crystal	space group	system	functional	volume [Å³ per atom]	measured
F6 P1 Tl1	R3̄	-	r2SCAN+SOC	14.4	F6 P1 Tl1 (Pa-3): volume = 15.64 Å³/atom (diffraction)
NiAs-type AlAs	P6₃/mmc	uniaxial strain ∥ [0001]: +1%	PBEsol	18.1	unstrained AlAs (F-43m): volume = 22.67 Å³/atom (diffraction)
Cs1 K1 Li2 Se4 Zr1	P2	-	PET-MAD-S 1.6 (machine-learned potential)	31.0	-
Li2 Pb1 S2 Se2 Sn1	C2	-	r2SCAN	24.3	-